DFT results

## GaLaSe2 [Pmn2_1, No. 31]
HSE06 results
cell volume per atom: 24.9 A^3/atom

## Ti3Cu4 [I4/mmm], +2% biaxial strain in the (001) plane
BLYP results
average DOS within approximately ±0.2 eV of the Fermi level: 0.544 states/eV per atom
spin polarisation near the Fermi level: 2.05 %
max. atomic spin moment ms: 0.309 μ_B
lab value: unstrained Ti3Cu4 (I4/mmm): ordered moment = 0.17 μB (single crystal, for Ti, 5 K, single-crystal neutron diffraction)